Calculated properties

Experiment gives RbAuF4 (I4/mcm) a volume of 18.86 Å³/atom (diffraction). With DFT-HSE06, we obtain for tetragonal RbAuF4 (I4/mcm) a volume per atom of 20.0 A^3/atom.

With DFT-r2SCAN, we obtain for tetragonal SrNi4Si4 (P42/nmc) a volume per atom of 14.1 A^3/atom.

With DFT-r2SCAN, we obtain for orthorhombic TlScO2 (Pmmn) a volume per atom of 16.7 A^3/atom.

With r2SCAN+U, we obtain for trigonal MnReCl6 (P-31m) a volume per atom of 27.4 A^3/atom.

As measured, Cr2O3 (R-3c) has a volume of 9.62 Å³/atom (diffraction). Calculations on Cr2O3 (Fddd) with r2SCAN+U yield a volume per atom of 10.4 A^3/atom.

With DFT-PBE, we obtain for orthorhombic VMn2B2C (Cmmm) a volume per atom of 8.5 A^3/atom.

With DFT-r2SCAN, we obtain for tetragonal Ba2La2Cu4O9 (P4mm) a volume per atom of 14.3 A^3/atom.

Calculations on monoclinic RbFeCr2O8 (C2/m) with r2SCAN+U yield a volume per atom of 16.0 A^3/atom.

With DFT-r2SCAN, we obtain for rhombohedral AuPSe (R-3) a volume per atom of 31.4 A^3/atom.

With DFT-r2SCAN, we obtain for cubic Nb7C8 (Fm-3m) a volume per atom of 11.8 A^3/atom.

Calculations on monoclinic Rb2PtS7 (P21/m) with r2SCAN+rVV10 yield a volume per atom of 25.4 A^3/atom.

Calculations on rhombohedral LiAl2B2 (R-3m) with DFT-r2SCAN yield a volume per atom of 11.9 A^3/atom.

As measured, PbF2 (Fm-3m) has a volume of 17.38 Å³/atom (diffraction). With r2SCANh, we obtain for tetragonal PbF2 (P4/nmm) a volume per atom of 15.5 A^3/atom.

Calculations on monoclinic Be2MoI2Cl5 (Pc) with r2SCAN+U yield a volume per atom of 30.2 A^3/atom.

Calculations on orthorhombic Lu2S3 (Fddd) with DFT-PBE yield a volume per atom of 24.4 A^3/atom.

In experiments on BiCl3 (Pna21), the volume is 27.58 Å³/atom (diffraction). Calculations on monoclinic BiCl3 (P21/m) with r2SCAN+D4 yield a volume per atom of 29.9 A^3/atom.

Measurements on LiAlGe (F-43m) find a volume of 17.81 Å³/atom (293 K, diffraction). With DFT-PBE, we obtain for LiAlGe (F-43m) a volume per atom of 18.1 A^3/atom.

With r2SCAN+rVV10, we obtain for tetragonal Ba2NiF6 (I4/mmm) a volume per atom of 14.6 A^3/atom.

With r2SCAN+rVV10, we obtain for tetragonal RbCu2As4 (P42/mmc) a volume per atom of 22.8 A^3/atom.

Calculations on CaFeOSe (Pnma) with DFT-r2SCAN yield a volume per atom of 18.8 A^3/atom.

With DFT-r2SCAN, we obtain for cubic Os2WGe (Fm-3m) a volume per atom of 14.7 A^3/atom.

Experimentally, TlGe3TaO9 (P-6c2) has a volume of 15.50 Å³/atom (diffraction). Calculations on benitoite-type TlGe3TaO9 with r2SCAN+rVV10 yield a volume per atom of 15.4 A^3/atom.

Calculations on rhombohedral Na3Cu3As2 (R-3m) with DFT-PBE yield a volume per atom of 20.0 A^3/atom.

As measured, BiClF8 (P-1) has a volume of 15.43 Å³/atom (diffraction). Calculations on monoclinic BiClF8 (P2/c) with r2SCAN+D4 yield a volume per atom of 15.7 A^3/atom.